crystal & space group & theory & result & expt. \\
\hline
Mn2CoSb & F-43m & vdW-DF-cx & net magnetic moment μ 1.0 μB/atom & saturation moment per atom 0.98 μB (polycrystal, 5 K, SQUID) \\
tetragonal Ti$_{4}$Pt$_{3}$NiGe$_{4}$ (titanium platinum nickel germanide) & P-4m2, tetragonal & HSE06 hybrid DFT & ΔH$_{f}$ -1.0 eV/atom & - \\